At the r2SCAN level, Pt2NiCo (P4/mmm, #123) shows a highest magnetic moment on any atom of 2.22 μ_B, a magnetic polarization J of 0.83 T, a modulus of the electron spin polarization P(EF) of 59 % and an energy of the lowest non-ferromagnetic order relative to the ferromagnetic state of 44 meV per magnetic atom. At the r2SCAN level, zinc-blende CoN shows a highest magnetic moment on any atom of 1.12 μ_B, a magnetic polarization J of 0.00 T, a modulus of the electron spin polarization P(EF) of 0.00 % and an energy of the lowest non-ferromagnetic order relative to the ferromagnetic state of -37.1 meV per magnetic atom. At the r2SCAN level, MnPaGe (Pnma, #62) (remark: the magnetic order is undecided) shows a highest magnetic moment on any atom of 3.24 μ_B, a magnetic polarization J of 0.41 T, a modulus of the electron spin polarization P(EF) of 94 % and an energy of the lowest non-ferromagnetic order relative to the ferromagnetic state of 3.7 meV per magnetic atom. According to r2SCAN, PdCo9Ni4Y26Si13I25 (R3, #146) (remark: the magnetic order is undecided) has a highest magnetic moment on any atom of 0.83 μ_B, a magnetic polarization J of 0.03 T, a modulus of the electron spin polarization P(EF) of 56 % and an energy of the lowest non-ferromagnetic order relative to the ferromagnetic state of 0.0 meV per magnetic atom. According to r2SCAN+U, Ni7Y7LiSiF40 (P1, #1) (remark: the magnetic order is undecided) has a highest magnetic moment on any atom of 1.75 μ_B, a magnetic polarization J of 0.03 T and an energy of the lowest non-ferromagnetic order relative to the ferromagnetic state of -6.9 meV per magnetic atom. According to r2SCANh, Sr8CrSn7O24 (P-1) (remark: the magnetic order is undecided) has a highest magnetic moment on any atom of 1.71 μ_B, a magnetic polarization J of 0.05 T and an energy of the lowest non-ferromagnetic order relative to the ferromagnetic state of 0.0 meV per magnetic atom. At the r2SCAN level, NbHfO4 (P21/c, #14) (remark: the magnetic order is undecided) shows a highest magnetic moment on any atom of 0.50 μ_B, a magnetic polarization J of 0.17 T, a modulus of the electron spin polarization P(EF) of 100 % and an energy of the lowest non-ferromagnetic order relative to the ferromagnetic state of 0.0 meV per magnetic atom. At the r2SCAN level, Bi2Sn2Al2Nb3Ti9K (C2/m, #12) (remark: the magnetic order is undecided) shows a highest magnetic moment on any atom of 0.91 μ_B, a magnetic polarization J of 0.00 T, a modulus of the electron spin polarization P(EF) of 0.00 % and an energy of the lowest non-ferromagnetic order relative to the ferromagnetic state of -3 meV per magnetic atom. According to r2SCAN, Si24O50 (P4/mmm, #123) (remark: the magnetic order is undecided) has a highest magnetic moment on any atom of 0.57 μ_B, a magnetic polarization J of 0.01 T and an energy of the lowest non-ferromagnetic order relative to the ferromagnetic state of 0.0 meV per magnetic atom. At the r2SCAN level, Co3Hf (Pm-3m, #221) shows a highest magnetic moment on any atom of 1.21 μ_B, a magnetic polarization J of 0.64 T and a modulus of the electron spin polarization P(EF) of 94 %. Measurements on Co3Hf (C15, Fd-3m) find a saturation moment per atom of 0.09 μB. According to r2SCAN, NiCoSi (P63/mmc, #194) has a highest magnetic moment on any atom of 1.38 μ_B, a magnetic polarization J of 0.00 T, a modulus of the electron spin polarization P(EF) of 0.00 % and an energy of the lowest non-ferromagnetic order relative to the ferromagnetic state of -62 meV per magnetic atom. At the r2SCAN level, Co15Pt5Cu7Ge (P-3m1) (remark: the magnetic order is undecided) shows a highest magnetic moment on any atom of 2.05 μ_B, a magnetic polarization J of 1.04 T, a modulus of the electron spin polarization P(EF) of 36 % and an energy of the lowest non-ferromagnetic order relative to the ferromagnetic state of 0.0 meV per magnetic atom. According to r2SCAN+rVV10, CrMg4O4N (I4/mmm, #139) has a highest magnetic moment on any atom of 2.41 μ_B, a magnetic polarization J of 0.00 T and an energy of the lowest non-ferromagnetic order relative to the ferromagnetic state of -141 meV per magnetic atom. According to r2SCAN, RhNiV (Imm2, #44) has a highest magnetic moment on any atom of 0.34 μ_B, a magnetic polarization J of 0.00 T, a modulus of the electron spin polarization P(EF) of 0.00 % and an energy of the lowest non-ferromagnetic order relative to the ferromagnetic state of -6 meV per magnetic atom. According to r2SCAN, V7S12 (C2/m) has a highest magnetic moment on any atom of 1.61 μ_B, a magnetic polarization J of 0.32 T, a modulus of the electron spin polarization P(EF) of 100 % and an energy of the lowest non-ferromagnetic order relative to the ferromagnetic state of 4 meV per magnetic atom. According to r2SCAN+rVV10, VPo2 (C2/m, #12) has a highest magnetic moment on any atom of 1.81 μ_B, a magnetic polarization J of 0.00 T, a modulus of the electron spin polarization P(EF) of 0.00 % and an energy of the lowest non-ferromagnetic order relative to the ferromagnetic state of -13 meV per magnetic atom. According to r2SCAN, Ba4Sr2Ti2V3O16 (I4/mmm) (remark: the magnetic order is undecided) has a highest magnetic moment on any atom of 0.94 μ_B, a magnetic polarization J of 0.10 T, a modulus of the electron spin polarization P(EF) of 100 % and an energy of the lowest non-ferromagnetic order relative to the ferromagnetic state of -1 meV per magnetic atom. At the r2SCAN+U level, VTiMgO4 (P4122, #91) shows a highest magnetic moment on any atom of 2.04 μ_B, a magnetic polarization J of 0.00 T and an energy of the lowest non-ferromagnetic order relative to the ferromagnetic state of -101 meV per magnetic atom. According to r2SCAN, RuSnTi7La8Sb7O48 (P312, #149) (remark: the magnetic order is undecided) has a highest magnetic moment on any atom of 1.58 μ_B, a magnetic polarization J of 0.04 T and an energy of the lowest non-ferromagnetic order relative to the ferromagnetic state of 0.0 meV per magnetic atom. At the r2SCAN+rVV10 level, GaIn10GdGe6Te36 (P1, #1) (remark: the magnetic order is undecided) shows a highest magnetic moment on any atom of 7.03 μ_B, a magnetic polarization J of 0.04 T and an energy of the lowest non-ferromagnetic order relative to the ferromagnetic state of 0.0 meV per magnetic atom. According to r2SCAN, Ba5Ru4O15 (R-3m) has a highest magnetic moment on any atom of 1.30 μ_B and a magnetic polarization J of 0.00 T. At the r2SCAN level, Zr2Mn3Al9 (Cmcm) shows a highest magnetic moment on any atom of 2.92 μ_B, a magnetic polarization J of 0.00 T, a modulus of the electron spin polarization P(EF) of 0.00 % and an energy of the lowest non-ferromagnetic order relative to the ferromagnetic state of -70 meV per magnetic atom. At the r2SCAN+U level, Na2FeO4 (Fd-3m) shows a highest magnetic moment on any atom of 1.37 μ_B, a magnetic polarization J of 0.00 T and an energy of the lowest non-ferromagnetic order relative to the ferromagnetic state of -31 meV per magnetic atom. According to r2SCAN, FeAsO4 (C2221) has a highest magnetic moment on any atom of 3.74 μ_B, a magnetic polarization J of 0.00 T and an energy of the lowest non-ferromagnetic order relative to the ferromagnetic state of -25.3 meV per magnetic atom. Experimentally, FeAsO4 (P21/c) has an ordered moment of 4.01 μB (for Fe, 4.2 K, time-of-flight neutron powder diffraction). According to HSE06, LiMn11Ge11O33(CO3) (P1) (remark: the magnetic order is undecided) has a highest magnetic moment on any atom of 4.22 μ_B, a magnetic polarization J of 0.22 T and an energy of the lowest non-ferromagnetic order relative to the ferromagnetic state of -8 meV per magnetic atom. At the r2SCAN level, InSr5 (P21/c, #14) shows a highest magnetic moment on any atom of 0.22 μ_B, a magnetic polarization J of 0.03 T and a modulus of the electron spin polarization P(EF) of 48 %. At the r2SCAN+U level, CrInO3 (P21/c, #14) (remark: the magnetic order is undecided) shows a highest magnetic moment on any atom of 2.48 μ_B, a magnetic polarization J of 0.62 T and an energy of the lowest non-ferromagnetic order relative to the ferromagnetic state of 0.4 meV per magnetic atom. Measurements on CrInO3 (Pnma) find an ordered moment of 2.5 μB (for Cr, 1.5 K, neutron powder diffraction). According to r2SCAN+U, W2FeAgO8 (P2/c, #13) has a highest magnetic moment on any atom of 3.96 μ_B, a magnetic polarization J of 0.00 T and an energy of the lowest non-ferromagnetic order relative to the ferromagnetic state of -1 meV per magnetic atom. At the r2SCAN level, FeScGe2 (Pbam, #55) shows a highest magnetic moment on any atom of 2.39 μ_B, a magnetic polarization J of 0.00 T, a modulus of the electron spin polarization P(EF) of 0.00 % and an energy of the lowest non-ferromagnetic order relative to the ferromagnetic state of -33 meV per magnetic atom. According to r2SCAN+U, iron microcline (FeKSi3O8) has a highest magnetic moment on any atom of 3.84 μ_B, a magnetic polarization J of 0.00 T and an energy of the lowest non-ferromagnetic order relative to the ferromagnetic state of -6 meV per magnetic atom. At the r2SCAN level, V7FeAg7BaF48 (C2/m, #12) (remark: the magnetic order is undecided) shows a highest magnetic moment on any atom of 3.33 μ_B, a magnetic polarization J of 0.05 T and an energy of the lowest non-ferromagnetic order relative to the ferromagnetic state of 0.0 meV per magnetic atom. At the r2SCAN level, Hf5Ga3 (P63/mcm) (remark: the magnetic order is undecided) shows a highest magnetic moment on any atom of 0.15 μ_B, a magnetic polarization J of 0.05 T, a modulus of the electron spin polarization P(EF) of 0.00 % and an energy of the lowest non-ferromagnetic order relative to the ferromagnetic state of 2 meV per magnetic atom.